Crystal & Symmetry & Case & Theory & Remark & Result & measured \\
\hline
WNb$_{3}$O$_{8}$ & Cmmm, No. 65 & under 9 GPa & DFT-PBEsol & - & V/N 11.1 Å^3/atom & - \\
HfTiSiGe & Pmm2, No. 25 & - & DFT (LDA) & - & calculated electronic band gap 0.00 eV & - \\
ScKNa$_{2}$F$_{6}$ & Fm-3m, No. 225 & - & SevenNet-l3i5 (machine-learned potential) & - & V/N 18.3 Å^3/atom & - \\
orthorhombic ZnSb & - & +2% strain along [100], no Poisson relaxation & MACE-MPA-0+D3(BJ) (machine-learned potential) & - & lowest zone-center optical phonon frequency (negative if imaginary) 36.09 1/cm & - \\
Al3P2As & I-4m2 & on the lattice of Ga3P2As & GFN1-xTB (tight binding) & - & C$_{44}$ 38.94 GPa; Poisson's ratio (Voigt–Reuss–Hill average) 0.239; longitudinal acoustic velocity (polycrystalline average) 5.889 km s⁻¹; transverse wave speed c$_{T}$ in a polycrystalline solid 3.448 km s⁻¹; elastic Debye temperature θ$_{D}$ 400.6 K & - \\
MoSSe & P-3m1, No. 164 & - & MACE-MPA-0+D3(BJ) (machine-learned potential) & - & ΔE$_{f}$ -0.83 eV atom⁻¹ & - \\
Sn$_{3}$Cu$_{7}$Fe$_{3}$ & P6$_{3}$, No. 173 & - & DFT-PBE & - & lattice constant a 7.292 Å; length of lattice vector c 8.106 Å & - \\
senarmontite (Sb$_{2}$O$_{3}$) & - & - & r2SCAN+D3(BJ) & without LO-TO splitting & ω$_{max}$(Γ) 730 1/cm & Sb2O3 (Pccn): highest zone-centre phonon = 683 cm⁻¹ (by Raman scattering) \\
SnSe2O6 & Pa-3 & - & B3LYP & - & calculated electronic band gap 4.50 eV & - \\
Al$_{2}$YLaO$_{6}$ & I-42m, No. 121 & under biaxial strain of +2% in the (100) plane & DFT-PBEsol & - & hole eff. mass (directional harmonic avg.) 0.964 m₀; strain energy per atom 10.85 meV atom⁻¹; average in-plane stress (tensile positive) 8.061 GPa & - \\
LaRu3SiSb & P-6m2 & - & DFT-PBEsol & - & lattice constant a 5.743 Å; length of lattice vector c 3.794 Å; density 9.069 g/cm^3; mean nearest-neighbor separation 2.620 Å; shortest Si–neighbor distance in the first coordination shell 2.455 Å; maximum distance from Si to its first-shell neighbors 2.455 Å & - \\
CuZn$_{4}$MgO$_{6}$ & P3m1, No. 156 & lattice parameters set to MgZn$_{4}$CdO$_{6}$ values & RPBE & - & calculated electronic band gap 0.00 eV & - \\
ordered Zr$_{0.75}$Hf$_{0.25}$O$_{2}$ & Amm2, No. 38 & - & PW91 & doubtful: it includes the strain energy of another functional's geometry & ΔE$_{f}$ -3.64 eV atom⁻¹ & - \\
ordered Sn$_{0.5}$Ge$_{0.5}$Te & Cm, No. 8 & - & PET-MAD-S 1.6 (machine-learned potential) & - & ΔE$_{f}$ -0.15 eV atom⁻¹ & - \\
ordered Co$_{2}$Ge$_{0.5}$Sn$_{0.5}$ & P-6m2, No. 187 & - & DFT-PBE & doubtful: it includes the strain energy of another functional's geometry & ΔE$_{f}$ 0.10 eV atom⁻¹ & - \\
wurtzite AlSb & P63mc & +2.4% biaxial strain in the (0001) plane, other dimensions held & DFT-PBE & - & strain energy per atom 12.06 meV atom⁻¹; average in-plane stress (tensile positive) 2.687 GPa & - \\
PtMoTe$_{4}$ & P2/m, No. 10 & - & rev-vdW-DF2 & - & DOS near E$_{F}$ (about ±0.2 eV) 0.674 states/eV per atom & - \\
ReWS$_{4}$ & P2$_{1}$/m, No. 11 & - & r2SCAN+D3(BJ) & - & lattice constant a 5.679 Å; b lattice parameter 3.178 Å; length of lattice vector c 12.26 Å; density 7.533 g/cm^3; mean nearest-neighbor separation 2.384 Å; lattice angle β of the conventional cell 96.81 deg & - \\
GeSi$_{2}$O$_{6}$ & C2, No. 5 & -0.75% axial strain in the [001] direction & DFT-PBE & doubtful & hole eff. mass (directional harmonic avg.) 3.422 m₀ & - \\
xenotime YPO$_{4}$ & I4$_{1}$/amd, No. 141 & - & DFT-PBE & without LO-TO splitting & ω$_{max}$(Γ) 1011 1/cm & highest zone-centre phonon = 1058 cm⁻¹ (Raman) \\
cubic Na$_{2}$S & - & under biaxial strain of +0.5% in the (001) plane & GLLB-SC & - & calculated electronic band gap 5.56 eV & - \\
AlN & P6$_{3}$/mmc, No. 194 & +0.75% axial strain in the [11-20] direction & DFT-PBEsol & doubtful & CBM effective mass 0.43 m₀ & - \\
YSc$_{4}$N$_{5}$ & R-3m, No. 166 & - & MACE-MPA-0 (machine-learned potential) & - & V/N 12.2 Å^3/atom & - \\
ZrCl & R-3m, No. 166 & - & PBE+D3(BJ) & - & DOS(E$_{F}$) 0.295 states/eV per atom; average Fermi velocity 2.048 10⁵ m/s & - \\